First-principles data

We ran DFT-PBEsol on MgMn3Se2Te2 (P3m1) (on the lattice of MgZn3Se2Te2) and found that its net magnetic moment is 1.84 μB per atom.

We ran r2SCAN+SOC on Co2 Pt7 (P-31m, trigonal) and found that its net magnetic moment is 0.69 μB per atom.

When Cr3 Se4 (P-1, triclinic) (under biaxial strain of +3% in the (001) plane) is calculated with DFT-PBEsol, the net magnetic moment is 0.00 μB per atom.

We ran PBEsol+SOC on Co2 Mg3 Mn1 (P4/mmm, tetragonal) (constrained to the MnCo2Tl3 lattice) and found that its net magnetic moment is 1.12 μB per atom.

When Au3 Eu1 Ga1 (I4mm, tetragonal) is calculated with PBEsol+SOC, the net magnetic moment is 1.37 μB per atom.

We ran DFT-PBEsol on CaMnRuSi2 (I-4m2) (spins up-up-down) and found that its net magnetic moment is 0.16 μB per atom.

When Fe1 La2 O6 Zn1 (R-3, rhombohedral) is calculated with DFT-HSE06 (remark: doubtful: the run may have ended in a false, metastable or unconverged electronic or spin state), the net magnetic moment is 0.20 μB per atom.

We ran BEEF-vdW on Cl5 Mn1 Sc1 (C2/c, monoclinic) (udud magnetic order) and found that its net magnetic moment is 0.00 μB per atom.

We ran HISS on Co6 Ni1 Pt1 (C2/m, monoclinic) and found that its net magnetic moment is 1.61 μB per atom.

We ran DFT-PBEsol on O12 Re1 U3 (Im-3m, cubic) and found that its net magnetic moment is 0.05 μB per atom.

Experiment gives Ba2ReNiO6 (Fm-3m) a saturation moment per atom of 0.1 μB. We ran DFT-r2SCAN on Ba2ReNiO6 (Fm-3m) and found that its net magnetic moment is 0.30 μB per atom.

When Sc2CrCu9 (P4/mmm) is calculated with mBEEF, the net magnetic moment is 0.38 μB per atom.

We ran mBEEF on Bi3 Cr1 S2 Se6 (C2/m, monoclinic) (constrained to the CrSb3Se6S2 lattice) and found that its net magnetic moment is 0.17 μB per atom.

We ran DFT-PBEsol on Al1 Fe2 Hf1 (Fm-3m, cubic) (+2% uniaxial deformation along [110]) and found that its net magnetic moment is 0.22 μB per atom.

We ran DFT-r2SCAN on MgTi4Co5 (P4/mmm) (remark: doubtful) and found that its net magnetic moment is 0.33 μB per atom.

When VTiNbS6 (Cm) (-2.25% uniaxial strain along [010]) is calculated with HSE06+D3(BJ), the net magnetic moment is 0.22 μB per atom.